DFT results

When CoFe (Pm-3m) is measured, the ordered moment is 2.9 μB (for Fe, ordered alloy, neutron diffraction and magnetometer). Within DFT (PBEsol), CsCl-type CoFe is found to have a density of states within about 0.2 eV of the Fermi level of 0.756 states/eV per atom, a spin polarisation near the Fermi level of -61.77 % and a largest spin moment on one atom of 2.697 μB.

orthorhombic AlBN₂ in Pmm2 (under 6 GPa pressure) was studied in GW (G0W0@PBEsol), where its calculated smallest direct gap equals 4.193 eV.

Within DFT-LDA, trigonal Zr₃VSSe₇ in P3m1 (in the unit cell of HfZr₃SSe₇) is found to have a net moment of 0.09 μB per atom.

Within DFT (r2SCAN), tetragonal CaReSbBi in I4/mmm is found to have a density of states within about 0.2 eV of the Fermi level of 0.614 states/eV per atom.

GeSi3 in C2 (-1.5% biaxial strain in the (001) plane) was studied in Tersoff (force field), where its volume equals 21.5 Å³ per atom.

A freestanding sheet of AlInO₃ was studied in HSEsol, where its calculated smallest direct gap equals 2.831 eV.

tetragonal NbZrO₄ in P4/mmm (under +2.25% shear between [110] and [001]) was studied in DFT (r2SCAN), where its density of states within about 0.2 eV of the Fermi level equals 0.737 states/eV per atom.

Within DFT (PBEsol), monoclinic Pd₂GeSi in P2₁/m (+2.25% isotropic strain within the (010) plane) is found to have a lattice constant a of 5.762 Å, a lattice constant b of 3.363 Å, a lattice constant c of 6.311 Å, a density of 8.514 g/cm³, a mean distance to the nearest neighbour of 2.465 Å and a shortest distance from Ge to its first shell of neighbours of 2.519 Å.

Within HSE06@PBE, orthorhombic AlGaAs₂ in Pmc2₁ is found to have a calculated smallest direct gap of 1.770 eV.

trigonal Al₃SbAs₂ in P3m1 was studied in GW (G0W0@PBE), where its calculated smallest direct gap equals 1.319 eV.

WTiO4 in I-4m2 (+1.5% biaxial strain in the (001) plane) was studied in DFT-LDA, where its density of states within about 0.2 eV of the Fermi level equals 0.330 states/eV per atom, its energy relative to the unstrained cell equals 10.58 meV/atom and its mean in-plane stress, positive in tension equals 10.70 GPa.

In the lab, CrSi2 (P6422) shows a volume of 12.02 Å³/atom (diffraction). Within DFT (PBE), hexagonal chromium disilicide is found to have a volume of 11.9 Å³ per atom.

Within r²SCAN+SOC, Ba2TaSnO6 in P4/mmm (+4.5% biaxial strain in the (001) plane, other dimensions held) (remark: doubtful) is found to have a density of states within about 0.4 eV of the Fermi level of 0.157 states/eV per atom.

In the lab, GeTe (Fm-3m) shows a volume of 27.16 Å³/atom (diffraction). Within DFT (PBE), cubic GeTe in Fm-3m is found to have a volume of 27.6 Å³ per atom.

Within PBE0, rhombohedral Pb₄GeSeTe₄ in R3m is found to have a calculated band gap of 1.31 eV.

monoclinic W₄S₅Se₃ in Pm (ordered, space group Pm, 40% unlike pairs) was studied in GFN1-xTB (tight binding), where its volume equals 17.6 Å³ per atom.

Within DFT (PBE), tetragonal MoVSe₅ in I4mm is found to have a volume of 36.6 Å³ per atom.

orthorhombic Ti₂SiGe in Pmmm was studied in DFT (PBEsol), where its density of states within about 0.2 eV of the Fermi level equals 0.580 states/eV per atom.

In experiments on unstrained Cu2CdSnSe4 (tetragonal, I-42m), the band gap is 0.96 eV. Within hybrid DFT (HSE06), stannite-type copper cadmium tin selenide (-0.8% isotropic strain within the (001) plane) is found to have a calculated smallest direct gap of 0.610 eV.

L12 Ni₃Fe ([001] axis strained uniaxially by +1%) was studied in optB88-vdW (remark: doubtful), where its mean Fermi velocity equals 2.947 10⁵ m/s.

Within PBE+D3(BJ), monoclinic PtZrS₄ in P2/m ([010] axis strained uniaxially by +1.2%) is found to have an energy relative to the unstrained cell of 1.268 meV/atom and a uniaxial stress, positive in tension of 1.760 GPa.

Within DFT (PBE), orthorhombic InScYN₃ in Cmcm is found to have a mean electron mass of 0.38 electron masses.

Within DFT (PBEsol), trigonal C₅Si in P3m1 (+0.75% isotropic strain within the (0001) plane) is found to have a mean electron mass of 0.42 electron masses.

In the lab, unstrained SrCl2 (Fm-3m) shows a band gap of 7.5 eV (Cl K and L2). Within HSE06@PBE, fluorite-type SrCl2 in Fm-3m (+2.25% shear strain between [110] and [001]) is found to have a calculated band gap of 6.47 eV.